Calculated properties

delta-TiH2 by PET-OMAD-S (machine-learned potential) → volume per atom 7.0 Å^3/atom; vs experiment: volume = 7.42 Å³/atom (diffraction)
scandium lutetium titanium oxide ScLuTi2O6 (P-3m1, no. 164), biaxially strained by +1.6% in the (10-10) plane by SevenNet-l3i5 (machine-learned potential) → E(ε) − E(0) 4.655 meV/atom, ⟨σ∥⟩ (tension positive) 3.827 GPa
yttrium aluminum nitride Y3AlN4 (R-3m, no. 166) by SevenNet-0 (machine-learned potential) → bulk modulus B0 173 GPa
SnGe2SiO8 (Pmmm, no. 47) by SevenNet-l3i5 (machine-learned potential) → volume per atom 10.0 Å^3/atom
Rb2CoSe2O6 (C2/m, no. 12) by PBE+U → E_f -1.60 eV atom⁻¹
potassium scandium hafnium oxide KScHf2O6 (Amm2, no. 38), in the unit cell of KScTi2O6 by DFT-r2SCAN → mean NN distance 2.010 Å, mean distance d_avg of the 6 nearest atoms from the Hf site 1.978 Å
Mn-Co-Ni-Pb compound MnCoNiPb (F-43m, no. 216), in the unit cell of MnCoNiSn by rVV10 → near-Fermi-level density of states (DOS, window half-width ≈ 0.2 eV) 0.904 states/eV per atom, ⟨vF⟩ 3.108 10⁵ m/s, spin polarization near EF -45.78 %, maximum local spin moment 3.382 μB
VSi2C2Sn (P3m1) by rev-vdW-DF2 → E_f 0.23 eV atom⁻¹
titanium platinum silicide TiPtSi2 (Pmn21, no. 31) by MACE-MPA-0 (machine-learned potential) → bulk modulus B0 147 GPa
tungsten molybdenum nitride WMo2N3 (P-6m2, no. 187), biaxially strained by +2% in the (11-20) plane by PET-OMat-S (machine-learned potential) → E(ε) − E(0) 18.13 meV/atom, ⟨σ∥⟩ (tension positive) 13.81 GPa
Hf2SnGeO8 (Cmmm, no. 65), under biaxial strain of +1.5% in the (010) plane, other dimensions fixed by PET-MAD-S 1.6 (machine-learned potential) → E(ε) − E(0) 10.11 meV/atom, ⟨σ∥⟩ (tension positive) 8.970 GPa
BaLuO2I (Cmcm, no. 63) by SevenNet-0 (machine-learned potential) → E_f -2.82 eV atom⁻¹
Al-Cu compound AlCu (P-6m2, no. 187), uniaxially strained by -2% along [1-100] by MACE-MPA-0 (machine-learned potential) → volume per atom 13.4 Å^3/atom; vs experiment: unstrained AlCu (C2/m): volume = 14.03 Å³/atom (diffraction)
ordered GeS0.5Se0.5 (Pmn21, no. 31) by DFT-r2SCAN (remark: doubtful: it includes the strain energy of another functional's geometry) → E_f -0.23 eV atom⁻¹
tin oxide SnO (Pmn21, no. 31), +1% [001] uniaxial strain, lateral dimensions fixed by PBE+D3(BJ) → E(ε) − E(0) -0.060 meV/atom, longitudinal stress in uniaxial tension (+) or compression (−) 0.171 GPa
Nb8Al2C3N3 (P-3m1) by DFT-PBE → near-Fermi-level density of states (DOS, window half-width ≈ 0.4 eV) 0.407 states/eV per atom
LiICl2 (R-3m, no. 166), P = 1.5 GPa by HSE06@PBE → computed lowest direct bandgap 2.915 eV
AgBiCl4, sheet by DFT-PBE → EA 4.50 eV
Al6N3P2As (P3m1, no. 156) by MACE-MPA-0 (machine-learned potential) → volume per atom 15.5 Å^3/atom
AuHO2, two-dimensional structure by DFT-PBEsol (remark: doubtful) → VBM depth below vacuum 6.44 eV
strontium cadmium iron oxide Sr3CdFe2O6 (C2/m, no. 12), biaxially strained by +1.6% in the (100) plane by PW91 → net spin moment 0.58 μ_B/atom
ordered Sn0.5Ge0.5S (R-3m, no. 166) by WC (remark: without LO-TO splitting) → top zone-centre optical mode 232 cm^-1
Bi2Se3, sheet by DFT-HSE06 → computed lowest direct bandgap 1.789 eV
tantalum niobium oxide TaNbO5 (Pm, no. 6) by DFT-r2SCAN → computed Eg 2.20 eV